When Si3N4 (P63/m) is measured, the formation enthalpy is -828 kJ/mol, or -1.226 eV/atom (powder, 298.15 K, fluorine combustion calorimetry). β-Si3N4 (space group P6_3/m) was studied in GGA-PBE (remark: doubtful: it includes the strain energy of another functional's geometry), where its formation energy from the elements equals -1.09 eV/atom.
Within GGA-PBE, LaCoP (space group P2_13) is found to have a largest atomic spin magnetic moment of 0.000 Bohr magnetons.
Measurements on BaTiO3 (tetragonal, P4mm) find a band gap of 3.3 eV. orthorhombic BaTiO3 was studied in PBEsol+U (remark: doubtful), where its calculated bandgap equals 2.17 eV.
Measurements on unstrained TiCo2Al (Fm-3m) find an ordered moment of 0.35 μB (for Co). Within GGA-PBEsol, TiCo2Al (space group P4/mmm) (uniaxial [001] strain of -4.5%, laterally clamped) is found to have an electronic density of states near the Fermi level (within about 0.2 eV) of 0.703 states/eV per atom, an average Fermi velocity of 2.799 10⁵ m/s, a spin polarisation in the vicinity of the Fermi level of -0.76 %, a largest atomic spin magnetic moment of 0.305 Bohr magnetons and a σ_uniaxial (tensile > 0) of -14.99 GPa.